r2SCAN run on FeCo4Ni2 (space group R3m), -1.5% biaxial strain in the (0001) plane finished: magnetic moment = 1.58 μB per atom
PET-OMat-S (machine-learned potential) run on BaPt2P (space group I41/amd), +1.5% biaxial strain in the (110) plane finished: energy relative to the unstrained cell = 3.139 meV/atom, mean in-plane stress, positive in tension = 1.283 GPa
PET-OMat-S (machine-learned potential) run on MnAg2Ga (space group P4/mmm) finished: bulk modulus = 84 GPa
PET-OMAD-S (machine-learned potential) run on tetragonal Sr2ZnAg4Ga3 (space group P-4m2) finished: shear modulus (Hill average) = 18.71 GPa, Young's modulus (Hill average) = 50.94 GPa, elastic constant C11 = 86.76 GPa, elastic constant C12 = 34.95 GPa, elastic constant C13 = 57.09 GPa, elastic constant C33 = 85.22 GPa
LAK run on tetragonal TiMn5Ge2 (space group P-4m2), P = 12 GPa (remark: doubtful) finished: magnetic moment = 1.33 μB per atom
MACE-MPA-0 (machine-learned potential) run on monoclinic Pt2CuAgGa4 (space group Pm) finished: lowest optical phonon at the zone centre (negative if imaginary) = 57.74 cm⁻¹
r2SCAN run on monoclinic CaGa4O7 (space group C2/c) finished: lattice constant a = 13.15 Å, lattice constant b = 9.147 Å, lattice constant c = 5.636 Å, density = 4.366 g/cm³, mean distance to the nearest neighbour = 1.873 Å, β of the conventional cell = 104.8 °
HSE06 run on tetragonal AgCuCdSiTe4 (space group I-4), under biaxial strain of +1.6% in the (001) plane, other dimensions fixed finished: mean distance to the nearest neighbour = 2.640 Å, shortest distance from Ag to its first shell of neighbours = 2.808 Å, longest distance from Ag to its first shell of neighbours = 2.808 Å
PBEsol run on CrNi6Bi (space group P4/mmm) finished: magnetic moment = 0.29 μB per atom
PBEsol run on tetragonal Fe2NiAl3 (space group P4/mmm) finished: density of states within about 0.2 eV of the Fermi level = 0.788 states/eV per atom, spin polarisation near the Fermi level = -54.60 %, largest spin moment on one atom = 0.465 μB
PBEsol run on rhombohedral PdPbF6 (space group R-3m) finished: lowest optical phonon at the zone centre (negative if imaginary) = -54.46 cm⁻¹, mean electronic relative permittivity = 3.983, long-wavelength refractive index (mean over directions) = 1.996
PBEsol+DMFT run on orthorhombic Mo2SSe3 (space group Pmm2) finished: largest lasting moment of a d shell in the paramagnet = 0.026 μB, largest instantaneous moment of a d shell = 1.767 μB
PBEsol run on Fe6Cu3PdMn2 (space group P4/mmm) (remark: doubtful) finished: magnetic moment = 0.92 μB per atom
HSE06 run on 2H-CuCrO2, under biaxial strain of +1.5% in the (0001) plane, other dimensions fixed finished: magnetic moment = 0.75 μB per atom
LDA run on monoclinic SrY2Te4 (space group P2/m) finished: electron effective mass = 0.36 electron masses
r2SCAN run on monoclinic La4PdO7 (space group C2/m), -1.5% uniaxial strain parallel to [100] finished: lattice constant a = 13.20 Å, lattice constant b = 4.083 Å, lattice constant c = 9.321 Å, density = 6.959 g/cm³, mean distance to the nearest neighbour = 2.235 Å, shortest distance from O to its first shell of neighbours = 2.022 Å; vs measured: La4PdO7 (C2/m): a = 13.469, b = 4.026, c = 9.448 Å (diffraction, on the paper's own axes)
SevenNet-l3i5 (machine-learned potential) run on tetragonal Pb2ZnF6 (space group I4/mmm) finished: formation energy = -2.36 eV per atom
OFR2 run on hexagonal V2CSb (space group P63/mmc), in the unit cell of Ti2CSb finished: density of states within about 0.2 eV of the Fermi level = 0.923 states/eV per atom
M06-SX run on MgZrPdHg (space group F-43m) finished: volume = 19.1 Å³ per atom
PBEsol run on cubic CaFe7O12 (space group Im-3) (remark: not the ground state) finished: calculated band gap = 0.00 eV
PET-MAD-S 1.6 (machine-learned potential) run on hexagonal LaGa2 (space group P6/mmm), (11-20)-plane biaxial strain: -2.4% finished: volume = 22.8 Å³ per atom; vs measured: unstrained LaGa2 (P6/mmm): volume 23.79 Å³/atom (diffraction)
HSE06 run on AgBGeS4 (space group I-4) finished: calculated band gap = 3.15 eV
HSE06 run on monoclinic SrCa2YTe4 (space group P2/m) finished: formation energy = -1.76 eV per atom
r2SCAN run on cubic CsZnH3 (space group Pm-3m) finished: density = 4.876 g/cm³, mean distance to the nearest neighbour = 2.216 Å, lattice constant a = 4.093 Å, mean distance from the Zn site to its 6 nearest neighbours = 2.046 Å
r²SCANh run on 3R-CuCNS finished: calculated smallest direct gap = 3.392 eV; vs measured: CuCNS (rhombohedral beta-CuCNS, R3m): smallest direct gap 3.84 eV (film, UV-vis absorption)
PBEsol+DMFT run on tetragonal Ti3RuCoCu (space group I4/mmm), (001)-plane biaxial strain: +1.5% finished: largest lasting moment of a d shell in the paramagnet = 0.563 μB, largest instantaneous moment of a d shell = 1.636 μB, mass enhancement of the quasiparticles = 1.483
r²SCAN-L run on cubic TiMo4Cu (space group F-43m) finished: formation energy = 0.40 eV per atom
r2SCAN run on tetragonal PtCo3Al4 (space group P4/mmm) finished: reflectance at 589 nm = 46.07 %, refractive index at 589 nm = 2.527, extinction coefficient at 589 nm = 2.511, refractive index at 193 nm = 2.375, extinction coefficient at 193 nm = 2.151
HSE06 run on tetragonal AgCu (space group P4/mmm), -1% uniaxial strain parallel to [100] finished: calculated band gap = 0.00 eV
HSE06+D3 run on Kr (space group Fm-3m) finished: lattice constant a = 6.022 Å, density = 2.549 g/cm³, mean distance to the nearest neighbour = 4.258 Å, shortest distance from Kr to its first shell of neighbours = 4.258 Å, longest distance from Kr to its first shell of neighbours = 4.258 Å; vs measured: a = 5.706 Å (fcc); Kr (fcc, Fm-3m): density 3.09 g/cm³
PET-OMat-S (machine-learned potential) run on tetragonal V4O5 (space group I4/m) finished: volume = 11.1 Å³ per atom
HSE06 run on triclinic HfZr2CrC4 (space group P1), P1 site ordering (remark: doubtful: it includes the strain energy of another functional's geometry) finished: formation energy = -0.56 eV per atom